* Ni2NBr [P3m1]: DFT (PBEsol) average DOS within approximately ±0.2 eV of the Fermi level 1.006 states/eV per atom, mean carrier speed at the Fermi energy 2.264 10⁵ m/s
* 2H-WSe2 [P63/mmc], +1.5% biaxial strain in the (0001) plane, other dimensions held: r2SCAN meta-GGA hole effective mass (harmonic mean over directions) 0.787 m₀; vs experiment: WSe2 (monolayer, P63/mmc): hole mass 0.45 m_e (monolayer, temperature dependence of Shubnikov-de Haas oscillation amplitude)
* Cd3Hg2S2Te3 [Cm, No. 8], +1.5% biaxial strain parallel to (001): Stillinger-Weber (force field) atomic volume 30.4 A^3/atom
* InAlS3 [R32, No. 155]: DFT-LDA (remark: without LO-TO splitting) highest-frequency Γ mode without LO–TO splitting 379 cm⁻¹
* CsRbPtCl6 [F-43m, No. 216], at 4.5 GPa: DFT (PBE) a-axis lattice constant 9.642 Å, theoretical density 4.639 g/cm^3, average nearest-neighbor distance ⟨dNN⟩ 2.573 Å, min. Cs–1NN distance 3.410 Å, longest center-to-vertex distance in the Cs coordination polyhedron 3.410 Å, ΔV/V0 -20.16 %
* Ni3Cu3Sn2 [Pm, No. 6]: r2SCAN meta-GGA average DOS within approximately ±0.2 eV of the Fermi level 0.458 states/eV per atom
* Sr2PbTiO6 [P4mm, No. 99], +1% strain along [100], no Poisson relaxation: DFT (PBE) conduction-band effective mass 0.29 m₀
* FeAs [P63/mmc]: MACE-MPA-0 (machine-learned potential) (remark: not the ground state) frequency of the lowest Γ-point optical mode (negative values denote imaginary frequencies) 92.30 cm⁻¹